Calculated properties

formula, space group, system, functional, remark, result, lab value
Li2MgO2, "P21/c, no. 14", -, HSE06 hybrid DFT, -, "calculated smallest direct band-gap energy Eg,dir 5.80 eV", -
strontium monobromide, "Fm-3m, no. 225", -, GGA-PBE, -, average volume per atom 34 Å^3/atom, -
F6MnNaTi, "P312, no. 149", -, GGA-PBEsol, -, average volume per atom 14 Å^3/atom, -
NSU, "P4/nmm, no. 129", -, r2SCAN+rVV10, -, net spin moment 0.3 μB per atom, -
BaHgSiTe4, "I-4, no. 82", -, HSE06+D3, -, ΔHf -0.7 eV atom⁻¹, -
BaCoMnOS2, P21/m, -, HSE06 hybrid DFT, -, ΔHf -1.7 eV atom⁻¹, -
Cl7Co2Cs3O4, "Cmm2, no. 35", -, r2SCAN+U+rVV10, -, "lowest energy among non-FM spin configurations, referenced to FM -3 meV per magnetic atom", -
BPb3Zr5, "P63/mcm, no. 193", -, GGA-PBEsol, -, average volume per atom 21 Å^3/atom, -
CPSTa4, "R-3m, no. 166", -, r2SCAN+rVV10, -, average volume per atom 16 Å^3/atom, -
CuGe2MnTh, "P42/mmc, no. 131", -, r2SCAN meta-GGA, -, net spin moment 0.7 μB per atom, -
LiMgN, I-4, -, HSE06 hybrid DFT, -, calculated VBM–CBM gap 3.6 eV, "LiMgN (alloy, Fm-3m): band gap 3.3 eV"
B4Co2Fe2Sc, "P42mc, no. 105", -, GGA-PBE, -, average volume per atom 9 Å^3/atom, -
Fe3MnO12Sm4, "P21/c, no. 14", -, a study of an altermagnet's splitting in HSE06 (with r2SCAN's k-mesh correction), from a coarse k-mesh, HSE06 mean altermagnetic band splitting 0.140 eV, -
MnCrO3, Ibca, -, r2SCAN meta-GGA, -, "largest site-resolved magnetic moment 3.27 μ_B; Js 0.00 T; lowest energy among non-FM spin configurations, referenced to FM -4.3 meV per magnetic atom", -
F6K2PdZn, "Fm-3m, no. 225", -, r2SCAN meta-GGA, -, calculated VBM–CBM gap 1.6 eV, -
CFKMgO3, "P-6c2, no. 188", -, HSE06 hybrid DFT, -, net spin moment 0.0 μB per atom, -
Ti3O5, Cmcm, -, r2SCAN meta-GGA, -, density 4.02 g cm⁻³; formation energy ΔEcp relative to the most competing phases 5 meV/atom; electronic DOS g(EF) 0.33 per eV per atom, Ti3O5 (β): density 4.29 g/cm³
Ce3Cr2N6, I4/mmm, -, r2SCAN meta-GGA, -, ΔHf -1.3 eV atom⁻¹, -
AuKTe, "P63/mmc, no. 194", -, HSE06 hybrid DFT, -, calculated VBM–CBM gap 0.0 eV, -
B3Be4Ni3, "P63mc, no. 186", -, GGA-PBE, -, compression modulus 192 GPa, -
Cu2SnSiSe4, Ama2, -, r2SCAN meta-GGA, -, calculated VBM–CBM gap 1.0 eV, -
fergusonite ytterbium niobate, -, -, r2SCAN meta-GGA, -, calculated VBM–CBM gap 0.9 eV, "band gap 4.9 eV (monoclinic fergusonite, powder, UV-vis diffuse reflectance)"
ilmenite-type manganese metagermanate, "R-3, no. 148", -, r2SCAN+rVV10, -, "calculated smallest direct band-gap energy Eg,dir 2.07 eV", -
NiSe4V2, "C2/m, no. 12", -, r2SCAN meta-GGA, -, ΔHf -0.8 eV atom⁻¹, -
CrVO2, R-3m, -, r2SCAN meta-GGA, -, net spin moment 0.0 μB per atom, -
Cr2O6Ta, "P21, no. 4", transition: Curie, r2SCAN+U linear response, -, TC^MFA (linear response) 613 K; Curie-Weiss temperature from linear response 600 K; spin-wave bandwidth (linear response) 214 meV, -
Br3InTl2, "Cmcm, no. 63", -, r2SCAN+rVV10, -, density 6.54 g cm⁻³; formation energy ΔEcp relative to the most competing phases 11 meV/atom; cohesive energy per atom 2.84 eV atom⁻¹, -
AsHNbTh, "P4/nmm, no. 129", -, r2SCAN meta-GGA, -, ΔHf -0.8 eV atom⁻¹, -
glaserite-type rubidium lutetium double phosphate, -, -, HSE06 hybrid DFT, -, "calculated smallest direct band-gap energy Eg,dir 6.72 eV", -
alpha-C2SH (Ca2H2O5Si), -, -, r2SCAN meta-GGA, -, density 2.74 g cm⁻³; formation energy ΔEcp relative to the most competing phases -4 meV/atom; cohesive energy per atom 5.42 eV atom⁻¹, "density 2.8 g/cm³ (α-dicalcium silicate hydrate, orthorhombic)"
Ac2Cu2O5, "Pbam, no. 55", -, "r2SCAN linear response, Monte Carlo", -, AFM transition temperature T_N from linear-response Jij 233 K, -
Li2MnSnS4, Pc, -, GGA-PBE, -, net spin moment 0.0 μB per atom, -